Crystal; Space group; Case; Theory; Remark; Result; measured
cubic Ag4MgSn; F-43m, cubic; -; LDA; -; theoretical band gap 0.00 eV; -
orthorhombic lead scandium niobate; Pmm2, orthorhombic; -; LDA; doubtful; electron effective mass 0.84 electron masses; -
cubic MgO6Sn2Te; Fm-3m, cubic; -; SevenNet-l3i5 (machine-learned potential); -; formation energy -1.35 eV per atom; -
monoclinic GeNi3Si2; Pm, monoclinic; ε_[001] = -2%, uniaxial; GGA-PBEsol; -; density of states within about 0.4 eV of the Fermi level 0.311 states/eV per atom; -
zinc-blende ZnO; -; -1% (111) biaxial strain; PBEsol+D3(BJ); -; lowest optical phonon at the zone centre (negative if imaginary) 413.0 cm⁻¹; -
trigonal Al2InN6Y3; P31m, trigonal; -; LDA; -; electron effective mass 0.24 electron masses; -
pyrargyrite (silver thioantimonite); -; under 1 GPa pressure; GGA-PBE; -; volume 22.8 Å³ per atom; Ag3SbS3 (R3c) at ambient pressure: volume = 21.94 Å³/atom (diffraction)
cubic In2LuY; Fm-3m, cubic; -; r²SCAN; -; "density of states within about 0.2 eV of the Fermi level 0.532 states/eV per atom; mean Fermi velocity 4.436 10⁵ m/s"; -
SnTe4W; -; nanosheet; GGA-PBEsol; -; "mean distance to the nearest neighbour 2.767 Å; height between the outermost atoms 3.688 Å; lattice constant a 3.481 Å; lattice constant b 7.238 Å; mean distance from the Sn site to its 6 nearest neighbours 3.042 Å"; -
CoCdSi2As2; R3m; -; r²SCAN; -; density of states within about 0.2 eV of the Fermi level 0.520 states/eV per atom; -
rhombohedral C5Hf4Zr; R-3m, rhombohedral; -2% (0001) biaxial strain; GGA-PBE; -; strain normal to the (0001) plane 1.080 %; -
tetragonal CaMoO8SrW; I-4, tetragonal; +1% (001) biaxial strain; GGA-PBE; doubtful; hole mass (harmonic mean over directions) 2.563 m_e; -
Pb4SnS5; I4/mmm; on the lattice of Pb4SnSe5; GGA-PBE; -; theoretical band gap 0.32 eV; unstrained Pb0.8Sn0.2S (alloy, Pnma): band gap = 1.22 eV (295 K, diffuse reflectance)
orthorhombic AlInPSb; Pmm2, orthorhombic; ε_[001] = +1.2%, uniaxial; GGA-PBEsol; -; lowest optical phonon at the zone centre (negative if imaginary) 63.29 cm⁻¹; -
4H-Ag; P63/mmc; -; EAM (force field); without LO-TO splitting; highest zone-center phonon 166 cm⁻¹; -
orthorhombic GeO6Ti2; C222, orthorhombic; ε_[100] = +2.4%, uniaxial; GW (G₀W₀@PBE); -; theoretical band gap 6.26 eV; -
orthorhombic Hf3N4Ti; Cmmm, orthorhombic; -; GGA-PBEsol; -; "lattice constant a 6.263 Å; lattice constant b 8.881 Å; lattice constant c 3.148 Å; density 12.13 g/cm³; mean distance to the nearest neighbour 2.208 Å"; -
sapphire (alumina); -; -; LDA; -; volume 8.3 Å³ per atom; volume = 8.47 Å³/atom (diffraction)
orthorhombic Ba2I2O; Cmmm, orthorhombic; ε_[010] = +2%, uniaxial; GGA-PBE; -; theoretical smallest direct gap 2.635 eV; -
orthorhombic Al8BaSr; Cmmm, orthorhombic; +1.6% [100] uniaxial strain, lateral dimensions fixed; SevenNet-0 (machine-learned potential); without LO-TO splitting; highest zone-center phonon 287 cm⁻¹; -
orthorhombic titanium dioxide; Pnma, orthorhombic; -; B3LYP; -; theoretical band gap 5.05 eV; TiO2 (phase not stated): band gap = 3.03 eV (0 K)
CsNdO2; I41/amd; -; MACE-MPA-0 (machine-learned potential); -; formation energy -2.31 eV per atom; -
cubic cobalt; Fm-3m, cubic; -; GGA-PBE; -; "density of states within about 0.2 eV of the Fermi level 1.122 states/eV per atom; mean Fermi velocity 3.805 10⁵ m/s; spin polarisation near the Fermi level -73.60 %; largest spin moment on one atom 1.670 μB; Drude plasma energy (mean over directions) 7.584 eV; resistivity times mean free path, ρλ (mean over directions) 4.433 10⁻¹⁶ Ω m²"; "Co (P63/mmc): plasma energy = 3.97 eV (Drude fit by eye to infrared optical constants), product of resistivity and mean free path = 12.2 10⁻¹⁶ Ω m² (film, by Fuchs' model, Fuchs-Sondheimer fit of resistivity against thickness); Co (cubic close-packed (fcc), nanocrystalline, Fm-3m): ordered moment = 1.8 μB (film, 21.6 nm, for Co, 300 K, SQUID magnetometry)"
orthorhombic GeN2Sn; Ima2, orthorhombic; +1% (001) biaxial strain; PET-OMAD-S+D3(BJ) (machine-learned potential); -; "energy relative to the unstrained cell 2.056 meV/atom; mean in-plane stress, positive in tension 2.401 GPa"; -